DFT results

We ran HSEsol on ordered MgSe0.5S0.5 [P-4m2] and found that its calculated Eg^dir is 3.74 eV, its calculated SOC-corrected band gap is 3.63 eV, its density is 2.75 g/cc and its energy relative to the most stable decomposition products is 55 meV atom⁻¹.
When Li2ZnSnS4 (Pc) is measured, the band gap is 2.87 eV (powder, diffuse reflectance). We ran G0W0 with the Bethe-Salpeter equation (from r²SCAN) on wurtz-kesterite Li2ZnSnS4 and found that its calculated optical gap E_opt from G_0W_0 plus the Bethe-Salpeter equation is 3.77 eV, its lowest direct excitonic transition energy from G₀W₀ and the Bethe–Salpeter equation is 3.77 eV and its calculated Eb of the optical-gap exciton is 0.26 eV.
We ran r²SCAN on the NpPd8 (211) surface [I4/mmm] and found that its work function is 4.35 eV.
We ran r²SCAN on DySiO [R-3m] and found that its electronic part of the relative permittivity at the r²SCAN level is 9.15.
We ran r²SCAN on Zr4NiP [P4/mcc] and found that its volume per atom is 18.6 A^3/atom.
We ran evGW0 on Ba2InNbO6 [Fm-3m] and found that its calculated VBM–CBM gap is 5.85 eV.
When the (100) surface of Ga3Se4 [P-43m] is calculated with RPBE, the surface energy σ is 0.02 J/m².
When GeSi2O6 [C2/c] is calculated with HSE, the calculated Eg^dir is 6.76 eV, the calculated SOC-corrected band gap is 6.68 eV, the density is 2.79 g/cc and the energy relative to the most stable decomposition products is 21 meV atom⁻¹.